Calculated properties

[PBE] Mo3Fe3N [Fd-3m] (remark: not the ground state): V/N = 11.9 Å3/atom
[PBEsol] HfZrTi2Nb2N6 [P3m1], +2.4% biaxial strain in the (0001) plane: V/N = 10.7 Å3/atom
[r²SCAN] Li2AuSn [F-43m], at 5 GPa: V/N = 15.9 Å3/atom [measured: Li2AuSn (F-43m) at ambient pressure: volume 16.68 Å³/atom (diffraction)]
[PBEsol] ordered Cd0.25Zn0.75O [P3m1], +3% uniaxial strain along [0001]: V/N = 12.8 Å3/atom